Computed values

We ran HSE06 on ordered Cd₀.₅Zn₀.₅Sb [#19] and found that its theoretical least direct gap is 0.72 eV and its theoretical band gap with spin-orbit coupling is 0.46 eV.

We ran HSE06+D3 on ScInSe₃ [#36] and found that its theoretical least direct gap is 1.81 eV, its theoretical band gap with spin-orbit coupling is 1.18 eV, its density is 5.43 g/cm³ and its energy above competing phases is 56 meV/atom.

We ran r²SCAN on SrCa₅O₆ [#12] and found that its theoretical least direct gap is 4.35 eV.

When HgCd₄Ga₂Se₈ [#119] is calculated with r2SCAN+rVV10, the theoretical least direct gap is 1.01 eV.

We ran HSE06 on Sr₂VO(PO₄)₂ [#9] and found that its theoretical least direct gap is 3.02 eV.

We ran r2SCAN+U on Mn₅VO₈ [#12] and found that its theoretical least direct gap is 1.41 eV.

When Ga8O5(BO4)(BO3)3 [Cm] is calculated with HSE06, the theoretical least direct gap is 4.82 eV, the density is 4.35 g/cm³ and the energy above competing phases is 6 meV/atom. Experimentally, Ga8O5(BO4)(BO3)3 (C2/m) has a band gap of 4.46 eV (powder, hydrothermal synthesis).

When Y₂Cl₃ [#12] is calculated with HSE06, the theoretical least direct gap is 1.32 eV and the theoretical band gap with spin-orbit coupling is 1.24 eV. In experiments on Y2Cl3 (C2/m), the optical gap is 1.14 eV (at room temperature, from optical reflectance, on a pressed powder).

When Pb₃WO₆ [#14] is calculated with HSE06+D3, the theoretical least direct gap is 3.25 eV, the theoretical band gap with spin-orbit coupling is 3.12 eV, the density is 8.97 g/cm³ and the energy above competing phases is 45 meV/atom.

When chalcopyrite ZnGeAs₂ is calculated with HSE06, the theoretical least direct gap is 1.03 eV and the theoretical band gap with spin-orbit coupling is 0.94 eV. Measurements on it find a band gap of 1.15 eV.

When Na₂AsSe₂S [#12] is calculated with HSE06, the theoretical least direct gap is 2.28 eV and the theoretical band gap with spin-orbit coupling is 2.05 eV.

When PbTi3O7 [P21/m] is calculated with HSE06, the theoretical least direct gap is 3.67 eV and the theoretical band gap with spin-orbit coupling is 3.33 eV.

We ran HSE06 on Ba₂SrTeO₆ [#148] and found that its theoretical least direct gap is 5.45 eV and its theoretical band gap with spin-orbit coupling is 5.34 eV.

When BeGeN₂ [#33] is calculated with HSE06, the theoretical least direct gap is 4.97 eV. When BeGeN2 (Pmc21) is measured, the band gap is 4.9 eV (powder, diffuse reflectance).

When cubic CaTiO3 [Pm-3m] is calculated with HSE06, the theoretical least direct gap is 3.91 eV. In the lab, CaTiO3 (orthorhombic perovskite, Pnma) shows a smallest direct gap of 3.5 eV (Gamma-Gamma, approximate).

We ran HSE06 on Zr₃WN₆ [#45] and found that its theoretical least direct gap is 2.43 eV and its theoretical band gap with spin-orbit coupling is 2.39 eV.

We ran HSE06 on BaCd₂O₃ [#164] and found that its theoretical least direct gap is 2.38 eV.

We ran HSE06 on tetragonal rutile SnO₂ and found that its theoretical least direct gap is 2.92 eV and its theoretical band gap with spin-orbit coupling is 2.92 eV. In experiments on it, the band gap is 3.5 eV (rutile) and the band gap is 3.5 eV (n-type electrode).

When SrHf₄N₆ [#63] is calculated with HSE06, the theoretical least direct gap is 1.39 eV.

We ran HSE06 on Ca₃SiBr₂ [#71] and found that its theoretical least direct gap is 0.75 eV and its theoretical band gap with spin-orbit coupling is 0.60 eV.

When downeyite (SeO₂) is calculated with HSE06, the theoretical least direct gap is 5.34 eV.

When LaAlO₃ [#74] is calculated with HSE06, the theoretical least direct gap is 5.20 eV. As measured, LaAlO3 (perovskite, R-3c) has a band gap of 5.6 eV.

We ran HSE06+D3 on AgCd₂AlSe₄ [#31] and found that its theoretical least direct gap is 2.02 eV, its theoretical band gap with spin-orbit coupling is 1.93 eV, its density is 5.46 g/cm³ and its energy above competing phases is 1 meV/atom.

When Pb2CdI6 [P-31m] is calculated with HSE06, the theoretical least direct gap is 3.30 eV.

When AcBiO₃ [#14] is calculated with HSE06, the theoretical least direct gap is 2.66 eV.

We ran HSE06 on RbGe₃As₃ [#62] and found that its theoretical least direct gap is 1.34 eV and its theoretical band gap with spin-orbit coupling is 1.22 eV.

We ran HSE06 on AgPtPS₂ [#36] and found that its theoretical least direct gap is 1.32 eV and its theoretical band gap with spin-orbit coupling is 0.96 eV.

When ZnRe₂O₈ [#164] is calculated with HSE06, the theoretical least direct gap is 5.65 eV.

When brownmillerite-type Ca₂Al₂O₅ is calculated with HSE06, the theoretical least direct gap is 5.33 eV.

When GaAl(PO₄)₂ [#5] is calculated with HSE06, the theoretical least direct gap is 6.97 eV.

We ran HSE06 on Na₂ZnO₂ [#14] and found that its theoretical least direct gap is 2.75 eV.

We ran r²SCAN on Ag₂BeSiSe₄ [#82] and found that its theoretical least direct gap is 1.89 eV.